Within PET-OMat-S (machine-learned potential), BiVSe₄ (Cm) is found to have a volume of 26 Å³ per atom. GeSi₃C₃Sn (P3m1) was studied in r2SCAN+rVV10, where its volume equals 14 Å³ per atom. Experiment gives AuAgZn2 (Fm-3m) a volume of 15.60 Å³/atom (diffraction). Within GGA-PBEsol, AuAgZn2 (Fm-3m) is found to have a volume of 15 Å³ per atom. SbGaS₂Te (Imm2) (under an applied pressure of 1 GPa) was studied in GGA-PBEsol, where its volume equals 28 Å³ per atom. Cu₂MnGaSe₄ (I4̄) (biaxial ε∥ = +0.8%, (001) plane) was studied in GGA-PBE, where its volume equals 23 Å³ per atom. Experiment gives Ta (P-421m) a volume of 18.34 Å³/atom (diffraction). Within r²SCAN, omega-Ta is found to have a volume of 19 Å³ per atom. As measured, SrPbO3 (Pnma) has a volume of 14.54 Å³/atom (diffraction). Within r²SCAN, SrPbO₃ (Pm3̄m) is found to have a volume of 15 Å³ per atom. Within PBE+D3(BJ), ordered In₀.₅Ga₀.₅S (P6̄m2) is found to have a volume of 24 Å³ per atom. Heusler FeCo₂Ge (Fm3̄m) was studied in PET-OMat-S (machine-learned potential), where its volume equals 12 Å³ per atom. RhCo (P6̄m2) was studied in MACE-MPA-0 (machine-learned potential), where its volume equals 13 Å³ per atom. Within PBE+D3(BJ), InBAsSb (R3m) is found to have a volume of 21 Å³ per atom. Within GGA-PBEsol, Pb₂SbI (P3m1) is found to have a volume of 41 Å³ per atom.